- MgCdZnO3 (space group P3m1): r2SCAN+D3(BJ) calculated widest gap near the Fermi level 0.828 eV, calculated gap between filled and empty levels 0.828 eV
- cuprite-type argentous oxide: GGA-PBE volume 19 Å³/atom; vs experiment: volume = 17.98 Å³/atom (diffraction)
- hexagonal iron monotelluride: rVV10 net magnetic moment 0.7 μB/atom
- Ga2NP (space group R3m, #160), (11-20) face, t_film = 7.0 Å: PBE+D4 calculated band gap 1.0 eV
- famatinite (Cu3SbS4), Si replacing Sb, substituted fraction x = 1/4: BLYP (remark: doubtful: it includes the strain energy of another functional's geometry) substitution energy -1.6 eV
- RhRu3 (space group P-6m2, #187), Au replacing Ru (next to 12 Ru), 16.7% Au-doped, under -0.5% (0001) epitaxial strain: RPBE density of states within about 0.4 eV of the Fermi level 1.098 states/eV per atom
- TiZr2HfN4 (space group R3m, #160): GGA-PBE formation energy -1.7 eV/atom
- MoTiSSe3 (space group P3m1, #156): LDA density of states within about 0.4 eV of the Fermi level 0.278 states/eV per atom